First-principles data

Crystal; Space group; System; Functional; Remark; Atomic volume [Å^3/atom]; lab value
rubidium magnesium copper telluride RbMgCuTe₂; I-4m2, no. 119; -; PBEsol; -; 28.9; -
Ca₂MgSi₂Se₇; P-42₁m, no. 113; -; SevenNet-l3i5 (machine-learned potential); -; 28.1; -
LiLuNiSn; F-43m; -; PBEsol; -; 16.2; -
lanthanum tantalum oxide LaTa₃O₉; Pnma, no. 62; -; PBEsol; -; 12.1; volume 12.11 Å³/atom (diffraction)
vanadium molybdenum nitride VMo₅N₃; P3m1, no. 156; -; r2SCAN; -; 11.7; -
Hf2Pt2GaBi; P-4m2; -; PBEsol; -; 20.6; -
In₈Al₂P₈BiSb; Pm, no. 6; -; PET-OMat-S (machine-learned potential); -; 27.4; -
MgCdSTe; R3m; -; PBEsol; -; 28.4; -
BaAgSeF; P4/nmm, no. 129; -; vdW-DF3-opt1; -; 21.6; -
Ti-Ni-Cu compound TiNi₅Cu₁₀; Cmmm, no. 65; -; EAM (force field); -; 11.8; -
Hg₃Sn₂Se₂Te₃; C2/m, no. 12; -; LDA; -; 26.4; -
calcium nickel germanide Ca₂NiGe₂; C2/m, no. 12; -; r2SCAN; -; 20.7; -
ZrNbSe4; P2/m; -1.5% uniaxial strain along [001]; GFN1-xTB (tight binding); doubtful: it relaxed to a cell whose proportions differ from the given one's by over 8%; 20.5; -
CaSiP₂O₈; C2/c, no. 15; -3.6% uniaxial strain along [001]; r2SCAN; -; 10.8; -
tetragonal CaTiO3; I4/mcm; -; r2SCAN; -; 11.2; volume 11.76 Å³/atom (298 K, diffraction)
Ni-Cu-Al compound Ni₂CuAl₅; Imm2, no. 44; -; HSE06; -; 13.3; -
silver cobalt iridium telluride Ag₄Co₃IrTe₈; R-3m, no. 166; -2% biaxial strain in the (0001) plane; PBEsol; -; 23.9; -
magnesium niobium nitride Mg₂NbN₃; Cmce, no. 64; -; r2SCAN; -; 12.5; -
Cd₂ZnSe₂Te; P3m1, no. 156; -; LDA; -; 27.0; -
V3Mn2Al; P4/mmm; -; r2SCAN+rVV10; -; 12.3; -
tungsten arsenide WAs₂; Cmc2₁, no. 36; -1% uniaxial strain along [001]; PBEsol; -; 16.7; -
Ti-Co-Cu compound Ti₈Co₃Cu₅; P4mm, no. 99; -; r2SCAN; -; 13.9; -
PbSrAsSbO6; F-43m; -; HSE06; -; 13.3; -
Pt-Cu compound PtCu₆; R-3, no. 148; -; PET-OMat-S (machine-learned potential); -; 12.5; -